At the PBE level, TiTa2W3 in #10 ((100) plane strained biaxially by +2.4%) shows a volume of 17.2 Å³/atom.

Measurements on unstrained CuBr (F-43m) find a highest zone-centre phonon of 135 cm⁻¹ (77 K, inelastic neutron scattering). According to PBEsol, γ-copper(I) bromide in #216 (uniaxial [111] strain of +2%) (remark: without LO-TO splitting) has a top optical phonon of 146 cm-1.

At the MACE-MPA-0 (machine-learned potential) level, AuIn4 in #68 ((001) plane strained biaxially by -0.75%) shows an energy relative to the unstrained cell of 0.408 meV/atom and a mean in-plane stress, positive in tension of -0.341 GPa.

According to r2SCAN, Mg2Cd2SSeTe2 in Pmm2 (-1% biaxial strain in the (001) plane) has a mean electron mass of 0.18 m_e.